* monoclinic SnPbSi4Ge6 (Pm), (010)-plane biaxial strain: -4.5%: DFT-r2SCAN volume 22.4 Å³ per atom
* cristobalite SiO2 (P41212): PBE0 calculated band gap 8.36 eV [observed: SiO2 (phase not stated): band gap 9.2 eV]
* SrAg2ZrSe4 (Cmm2): DFT-HSE06 calculated band gap 1.84 eV
* Re3Te2Se2Br, 2D sheet, biaxial strain ε∥ = +1.5%: HSE06@PBE ionization potential 6.38 eV
* monoclinic Ge5Si3 (Cm), (001)-plane biaxial strain: -4.5%: DFT-PBE lattice constant a 25.94 Å, lattice constant b 3.803 Å, lattice constant c 7.033 Å, density 4.401 g/cm³, mean distance to the nearest neighbour 2.373 Å, shortest distance from Ge to its first shell of neighbours 2.369 Å
* molybdenum telluride (MoTe2), 2D sheet: DFT-PBEsol (remark: without LO-TO splitting) top optical phonon 296 cm⁻¹
* rhombohedral lithium silver tantalum oxide (LiAgTa2O6) (R3), (0001)-plane biaxial strain: -0.5%: DFT-PBE mean electron mass 0.87 electron masses
* orthorhombic InAlPSb (Pmm2), [001] axis strained uniaxially by -1%: DFT (LDA) (remark: without LO-TO splitting) top optical phonon 374 cm⁻¹
* Bi2RuAlO6 (Fm-3m), at 2 GPa: DFT-PBE density of states within about 0.2 eV of the Fermi level 0.429 states/eV per atom, spin polarisation near the Fermi level -22.64 %
* rhombohedral scandium indium nitride (Sc4In3N7) (R3m): DFT-PBEsol (remark: doubtful: it includes the strain energy of another functional's geometry) energy relative to the R-3m order with 14% unlike pairs 9.401 meV/atom
* tetragonal Hg2SSe (P-4m2), [001] axis strained uniaxially by +0.5%: DFT-HSE06 calculated band gap 0.00 eV
* rhombohedral LiSbO3 (R-3): DFT-PBE calculated smallest direct gap 3.008 eV
* orthorhombic GaB2As3 (Imm2): DFT-PBE volume 16.8 Å³ per atom
* monoclinic platinum iron oxide (PtFe4O5) (P2/m): DFT-r2SCAN net moment 0.37 μB per atom
* rhombohedral lanthanum titanium oxide (LaTiO3) (R-3c): DFT-PBEsol density of states within about 0.2 eV of the Fermi level 0.449 states/eV per atom
* BaSrZr2O6 (Amm2), +0.5% biaxial strain in the (001) plane: SevenNet-0 (machine-learned potential) volume 15.2 Å³ per atom
* tetragonal Mg2SnSiN4 (I-4), under uniaxial strain of +1.5% in the [100] direction, other dimensions fixed: DFT (LDA) energy relative to the unstrained cell 1.838 meV/atom, uniaxial stress, positive in tension 3.512 GPa
* orthorhombic IrNiGeSi (Pmn21): DFT (LDA) (remark: doubtful: it includes the strain energy of another functional's geometry) energy of formation -0.51 eV per atom
* trigonal magnesium tin phosphide (MgSnP2) (P3m1): SevenNet-l3i5 (machine-learned potential) (remark: without LO-TO splitting) top optical phonon 334 cm⁻¹
* monoclinic yttrium scandium aluminum nitride (Y3Sc2AlN6) (Cm): DFT-r2SCAN lattice constant a 14.65 Å, lattice constant b 3.259 Å, lattice constant c 6.532 Å, density 5.098 g/cm³, mean distance to the nearest neighbour 2.217 Å, β of the conventional cell 102.4 °
* trigonal hafnium zirconium vanadium nitride (HfZrVN3) (P3m1): PET-MAD-S 1.6 (machine-learned potential) lowest optical phonon at the zone centre (negative if imaginary) 116.0 cm⁻¹
* monoclinic CuGaSSe (Cc), (100)-plane biaxial strain: +2.4%: DFT-PBEsol calculated band gap 0.16 eV [observed: unstrained CuGaSSe (I-42d): band gap 2.08 eV (experimental value quoted from Samanta)]
* rhombohedral Cd2Zn3Se2Te3 (R3m): DFT-PBEsol calculated smallest direct gap 0.272 eV
* orthorhombic Sn9Si3O16 (C222), (001)-plane biaxial strain: +3%: DFT-PBEsol (remark: doubtful) hole mass (harmonic mean over directions) 2.281 m_e
* hexagonal tantalum vanadium nitride (Ta2VN3) (P-62m): DFT-PBEsol lattice constant a 5.084 Å, lattice constant c 2.866 Å, density 11.78 g/cm³, mean distance to the nearest neighbour 1.993 Å
* monoclinic Mg-Zn compound MgZn2 (C2/c): DFT (LDA) (remark: doubtful: it includes the strain energy of another functional's geometry) energy relative to the P63/mmc structure 121.4 meV/atom
* rhombohedral HfNb4C2N3 (R-3m): PET-MAD-S 1.6 (machine-learned potential) energy of formation -1.06 eV per atom
* hexagonal silver gold niobium oxide (Ag2AuNbO4) (P-6m2): SCAN (remark: doubtful: the k-mesh, or the interpolation on it, may be too coarse) density of states within about 0.2 eV of the Fermi level 0.156 states/eV per atom
* rhombohedral cobalt nickel silicide (CoNiSi4) (R-3m), [11-20] axis strained uniaxially by +1.5%: DFT-PBE lattice constant a 3.803 Å, lattice constant c 18.63 Å, density 4.863 g/cm³, mean distance to the nearest neighbour 2.310 Å, shortest distance from Ni to its first shell of neighbours 2.344 Å, longest distance from Ni to its first shell of neighbours 2.368 Å
* tetragonal SrNbO2Se (P4/mmm), under 5 GPa: AM05 calculated band gap 0.00 eV
* hexagonal vanadium molybdenum nitride (VMoN2) (P-6m2): DFT-PBE density of states within about 0.2 eV of the Fermi level 0.625 states/eV per atom
* tetragonal cesium indium zirconium oxide (CsInZr2O6) (P4/mmm): HSE06@PBE calculated band gap 1.22 eV